Calculated properties

Calculations on monoclinic gallium aluminum telluride GaAlTe3 [Cc] with HSE yield a computed electronic band gap of 1.43 eV. Calculations on tetragonal La5AgIn4 intermetallic [P4/mmm] with v2-sregTM yield a computed electronic band gap of 0.00 eV. With LDA (VWN), we obtain for the (0001) surface plane of rhombohedral MoPd2 intermetallic [R-3m] (film thickness 13.5 Å) a computed electronic band gap of 0.00 eV. Calculations on monoclinic HfPt4S4Se6 [C2/m] with optB88-vdW yield a computed electronic band gap of 0.29 eV. With GGA-PBEsol, we obtain for AlB2-type niobium diboride [P6/mmm] a computed electronic band gap of 0.00 eV. Measurements on it find a band gap of 0 eV (a metal, no gap). With GGA-PBEsol, we obtain for the (001) surface plane of orthorhombic Ti5C4O [Immm] (film thickness 22.8 Å) a computed electronic band gap of 0.00 eV. With HSE03, we obtain for the (010) surface plane of orthorhombic NbPd2 intermetallic [Immm] (film thickness 9.8 Å) a computed electronic band gap of 0.00 eV. With HSE, we obtain for a (10-10) thin film of YZn2Ga intermetallic (ca. 7 Å thick, in the ordered crystal's own setting) a computed electronic band gap of 0.00 eV. Calculations on the (100) surface plane of monoclinic Nb2WMo6 intermetallic [C2/m] (film thickness 12.1 Å) with HSE yield a computed electronic band gap of 0.00 eV. Calculations on the (100) surface plane of monoclinic CoAu3Cu2Sn6 intermetallic [C2/m] (film thickness 19.4 Å) with GGA-PBEsol yield a computed electronic band gap of 0.00 eV. Calculations on the (100) surface plane of alpha-NbPt3 (film thickness 9.1 Å) with LDA yield a computed electronic band gap of 0.00 eV. Calculations on monoclinic Pb2TeO5 [C2/m] with AK13 yield a computed electronic band gap of 2.35 eV. With r²SCAN, we obtain for a (001) thin film of SrCa4Au2 intermetallic (thickness: approx. 8 Å, indexing: ordered cell, substitution: Y for outermost Ca) a computed electronic band gap of 0.00 eV. Calculations on a (0001) thin film of Ta2Nb5 intermetallic (thickness ≈ 13 Å, indexed as {111} in the underlying cubic cell, Mo substituted for the outermost Ta) with HISS yield a computed electronic band gap of 0.00 eV. Calculations on cubic rubidium zirconium bromide Rb2ZrBr6 [Fm-3m] with HISS yield a computed electronic band gap of 4.45 eV. With HSEsol, we obtain for the (11-20) surface plane of rhombohedral Pb2SeTe [R3m] (film thickness 6.5 Å) a computed electronic band gap of 1.45 eV. Experimentally, bulk PbSe0.5Te0.5 (alloy, Fm-3m) has a band gap of 0.3 eV (300 K, optical gap). Calculations on the (100) surface plane of monoclinic Al5P3As2 [C2] (film thickness 17.6 Å) with HSE yield a computed electronic band gap of 1.03 eV. With HSE, we obtain for hexagonal potassium copper selenide KCuSe [P63/mmc] a computed electronic band gap of 1.30 eV. Calculations on a (110) thin film of NbPdZn2 intermetallic (thickness: approx. 8 Å, indexing: ordered cell, substitution: W for outermost Nb) with BLYP yield a computed electronic band gap of 0.00 eV. With HSE06+D3(BJ), we obtain for Ga2Te4S [C2/m] a computed electronic band gap of 0.77 eV. With HSE, we obtain for the (11-20) surface plane of trigonal hafnium titanium phosphide Hf3TiP4 [P3m1] (film thickness 5.4 Å) a computed electronic band gap of 0.00 eV. Calculations on the (010) surface of Bi2InO4F [C2/m] (6.8 Å film) with HSE yield a computed electronic band gap of 3.34 eV. Calculations on the (001) surface of Pd5Al2 [C2/c] (3.6 Å film) with BEEF-vdW yield a computed electronic band gap of 0.00 eV. Calculations on cubic KTlLiRhF6 [F-43m] with MS-B86bl yield a computed electronic band gap of 2.42 eV. With HSE03+SOC, we obtain for WMoAl2 [P4mm] a computed electronic band gap of 0.00 eV. Calculations on the (010) surface plane of monoclinic Zn3SSe2 [Cc] (film thickness 17.6 Å) with HSE yield a computed electronic band gap of 2.80 eV. With rVV10, we obtain for an atomically thin sheet of monoclinic Bi2Sb4S3Te6 [Cm] (thickness 1 layer) a computed electronic band gap of 0.58 eV. With SG4, we obtain for an atomically thin sheet of triclinic TlAsS2 [P-1] (thickness 1 layer) a computed electronic band gap of 1.39 eV. Experimentally, bulk TlAsS2 (lorandite, P21/c) has a band gap of 1.8 eV. With HSE, we obtain for Ag2Al2Se3S [C2] a computed electronic band gap of 2.54 eV. Calculations on the (100) surface plane of tetragonal PtNi4Cu4 intermetallic [I4/mmm] (film thickness 3.8 Å) with HSE yield a computed electronic band gap of 0.00 eV. Calculations on orthorhombic SrCa3Ag3Pd intermetallic [Pmm2] with GGA-PBEsol yield a computed electronic band gap of 0.00 eV. Calculations on LiNbO2 [R3m] with GGA-PBEsol yield a computed electronic band gap of 1.68 eV.